Computed values

α-LiGaO$_{2}$; HSE06; calculated band gap: 5.9 eV; vs measured: LiGaO2 (Pna21): band gap 5.6 eV (powder, optical band gap)
RbRu$_{2}$O$_{4}$F$_{3}$ (Cm); r2SCAN+rVV10; magnetic moment per atom: 0.0 μB per atom
Ra$_{2}$SrSi$_{2}$O$_{7}$ (P-42$_{1}$m); r²SCAN; E$_{f}$: -3.2 eV per atom
Li2Al2SeSCl4 (C2); HSE06; calculated minimum vertical gap between the valence and conduction bands: 5.48 eV